Calculated properties

SrCaCu2Sb2 (space group P-3m1), +2% uniaxial strain along [0001]
functional: PBE+D4
remark: doubtful
density of states within about 0.2 eV of the Fermi level: 0.094 states/eV per atom

Eu6Co6P17 (space group I-43m)
functional: PBE+U
lattice constant a: 10.27 Å

Ni2PCl (space group P3m1)
functional: DFT-PBEsol
formation energy: -0.18 eV/atom

MoSn2 (space group P6222), -0.8% biaxial strain in the (0001) plane
functional: DFT-HSE06
calculated band gap: 0.73 eV

MnMg2In (space group Fm-3m)
functional: MACE-MPA-0 (machine-learned potential)
remark: without LO-TO splitting
highest zone-center phonon frequency: 190 cm-1

alpha-Ga4GeO8 (space group C2/m), +2% equibiaxial strain in (010)
functional: GFN1-xTB (tight binding)
energy relative to the unstrained cell: 4.688 meV/atom
mean in-plane stress, positive in tension: 3.080 GPa

Cr2SbTe (space group P-6m2), -1.2% equibiaxial strain in (0001)
functional: r2SCAN+rVV10
density of states within about 0.2 eV of the Fermi level: 0.291 states/eV per atom
mean Fermi velocity: 4.438 10⁵ m/s
spin polarisation near the Fermi level: 90.65 %
largest spin moment on one atom: 3.641 μB
energy relative to the unstrained cell: 2.572 meV/atom
mean in-plane stress, positive in tension: -1.518 GPa

AlBN2 (space group Cm), +0.5% biaxial strain in the (001) plane
functional: DFT-PBE
mean electron effective mass: 0.76 m_e

ordered SnTe0.75Se0.25 (space group R3m), at the lattice parameters of Ge4Te3Se
functional: DFT-PBEsol
shear modulus (Hill average): 30.56 GPa
Young's modulus (Hill average): 82.75 GPa
elastic constant C11: 139.1 GPa
elastic constant C12: 47.77 GPa
elastic constant C13: 93.80 GPa
elastic constant C33: 110.2 GPa

NbZrO4 (space group P-4m2)
functional: DFT-PBE
formation energy: -2.84 eV/atom

α-Sn (space group Fd-3m)
functional: r2SCAN+D3(BJ)
volume: 34.8 Å³/atom
observed: volume = 34.19 Å³/atom (diffraction)

BaSnNb2O6 (space group P4/mmm), under an applied pressure of 10 GPa
functional: DFT-r2SCAN
density of states within about 0.2 eV of the Fermi level: 0.293 states/eV per atom

GdFe2Ni6Si3 (space group C2/c)
functional: PBE+U
calculated gap between filled and empty bands at the mesh's k-points, which can be wider than the band gap (0 if under 0.1 eV): 0.00 eV

Fe3CoB4 (space group Pm), -2% strain applied along the [001] axis
functional: DFT-r2SCAN
lattice constant a: 4.003 Å
lattice constant b: 2.959 Å
lattice constant c: 5.331 Å
density: 7.094 g/cm³
mean distance to the nearest neighbour: 1.956 Å
shortest distance from Fe to its first shell of neighbours: 2.109 Å

Ge3Si3N8 (space group Pm), +1.6% biaxial strain in the (010) plane
functional: HSE06@PBE
calculated band gap: 4.52 eV

Li3BiNi2O6 (space group C2/m)
functional: DFT-r2SCAN
net magnetic moment: 0.33 μB/atom

InAl2P2As (space group P3m1)
functional: SevenNet-l3i5 (machine-learned potential)
elastic constant C44: 27.27 GPa
Poisson's ratio (Hill average): 0.276
Vickers hardness (empirical estimate): 4.933 GPa
longitudinal speed of sound in a polycrystal: 5.398 km/s
transverse speed of sound in a polycrystal: 3.004 km/s
elastic Debye temperature: 348.4 K

Ga5PAs4 (space group R3m)
functional: PBE0
calculated band gap: 2.12 eV
observed: GaP0.2As0.8 (alloy, F-43m): band gap = 1.67 eV (polycrystal, 1e+17 carriers per cm³, 300 K, direct, electroreflectance)

TlLuS2 (space group R-3m), -1% strain applied along the [0001] axis
functional: DFT-PBEsol
volume: 23.9 Å³/atom

MnNi3Al2 (space group P4/mmm), -0.75% uniaxial strain along [100]
functional: DFT (LDA)
density of states within about 0.2 eV of the Fermi level: 0.568 states/eV per atom
spin polarisation near the Fermi level: -20.40 %
largest spin moment on one atom: 3.412 μB

CoPtCu (space group P3m1), +3% biaxial strain in the (0001) plane
functional: DFT-PBE
lattice constant a: 2.756 Å
lattice constant c: 6.242 Å
density: 12.85 g/cm³
mean distance to the nearest neighbour: 2.562 Å
shortest distance from Co to its first shell of neighbours: 2.530 Å
longest distance from Co to its first shell of neighbours: 2.756 Å

TaSbO5 (space group Amm2)
functional: DFT (LDA)
calculated band gap: 1.18 eV

Ti2Ru3Al3 (space group P-4m2), +1.6% biaxial strain in the (100) plane
functional: PET-OMat-S (machine-learned potential)
volume: 14.8 Å³/atom

rock-salt AgF (space group Fm-3m), -0.5% biaxial strain in the (110) plane
functional: AM05
remark: doubtful
density of states within about 0.2 eV of the Fermi level: 0.191 states/eV per atom